{"formula": "Co2Cu5Al", "sg": "R-3m, No. 166", "case": "+0.75% [0001] uniaxial strain", "xc": "EAM (force field)", "volume [Å3/atom]": 12}
{"formula": "Ca2PdAu3In2", "sg": "P3m1, No. 156", "case": "2 GPa", "xc": "DFT-HSE06", "volume [Å3/atom]": 21}
{"formula": "Sc6S2Se2Te5", "sg": "C2/m", "xc": "rev-vdW-DF2", "volume [Å3/atom]": 27}
{"formula": "TaSe5", "sg": "Cmcm, No. 63", "case": "1.5 GPa", "xc": "r²SCAN+D3(BJ)", "volume [Å3/atom]": 24}
{"formula": "β-silver bismuth diselenide", "xc": "DFT-r2SCAN", "volume [Å3/atom]": 25, "observed": "volume = 24.77 Å³/atom (diffraction)"}
{"formula": "Cd3Se2Te", "sg": "P3m1, No. 156", "xc": "DFT-PBEsol", "volume [Å3/atom]": 30}
{"formula": "KrF3", "sg": "P2_1/c, No. 14", "xc": "rVV10", "volume [Å3/atom]": 16}
{"formula": "rock salt chromium monocarbide", "case": "under biaxial strain of -2% in the (001) plane", "xc": "DFT-PBEsol", "volume [Å3/atom]": 8}
{"formula": "CaLa2Zn6", "sg": "P6/mmm, No. 191", "case": "+0.75% [0001] uniaxial strain", "xc": "DFT-r2SCAN", "volume [Å3/atom]": 23}
{"formula": "G-phase MnAl12", "case": "under biaxial strain of -0.75% in the (001) plane", "xc": "MACE-MPA-0 (machine-learned potential)", "volume [Å3/atom]": 16}
{"formula": "HfNb3O8", "sg": "R-3m, No. 166", "case": "under biaxial strain of +1% in the (0001) plane", "xc": "DFT-r2SCAN", "volume [Å3/atom]": 10}
{"formula": "Zn4GeSTe4", "sg": "I4mm, No. 107", "xc": "SevenNet-0 (machine-learned potential)", "remark": "doubtful: it relaxed to a cell whose proportions differ from the given one's by over 8%", "volume [Å3/atom]": 25}
{"formula": "Cr2Co3Ir3", "sg": "Fmmm, No. 69", "xc": "PET-OMat-S (machine-learned potential)", "volume [Å3/atom]": 12}
{"formula": "TaAu", "sg": "P4/mmm, No. 123", "xc": "SevenNet-l3i5 (machine-learned potential)", "volume [Å3/atom]": 18}
{"formula": "CdO (cadmium(II) oxide)", "sg": "Fm-3m, No. 225", "xc": "DFT (LDA)", "volume [Å3/atom]": 13, "observed": "volume = 12.94 Å³/atom (diffraction)"}
{"formula": "Tl2O", "sg": "R-3m", "case": "+0.75% uniaxial strain along [11-20]", "xc": "r²SCAN+D3(BJ)", "volume [Å3/atom]": 23, "observed": "unstrained Tl2O (R-3m): volume = 22.51 Å³/atom (diffraction)"}
{"formula": "Zr2CoPdSi2", "sg": "C2/m", "xc": "PET-OMat-S (machine-learned potential)", "volume [Å3/atom]": 16}
{"formula": "AgAuCu3In", "sg": "P-3m1, No. 164", "case": "P-3m1-ordered, unlike-pair fraction 100%", "xc": "DFT-PBEsol", "volume [Å3/atom]": 15}
{"formula": "Ag7Au2", "sg": "I4/mmm, No. 139", "xc": "PET-OMat-S (machine-learned potential)", "volume [Å3/atom]": 18}
{"formula": "Mg3Hg4Se7", "sg": "R3m, No. 160", "case": "R3m-ordered, unlike-pair fraction 43%", "xc": "DFT-HSE06", "volume [Å3/atom]": 28}
{"formula": "ordered GaTe0.5Se0.5", "sg": "P-6m2, No. 187", "xc": "rev-vdW-DF2", "volume [Å3/atom]": 28}
{"formula": "RbVN2", "sg": "Fd-3m, No. 227", "xc": "r²SCAN+SOC", "volume [Å3/atom]": 18}
{"formula": "MgMnCu4Zn2", "sg": "P4/mmm, No. 123", "xc": "DFT-PBEsol", "volume [Å3/atom]": 13}
{"formula": "UPtIn", "sg": "P-62m, No. 189", "case": "under biaxial strain of +1.5% in the (10-10) plane", "xc": "DFT-PBEsol", "volume [Å3/atom]": 21}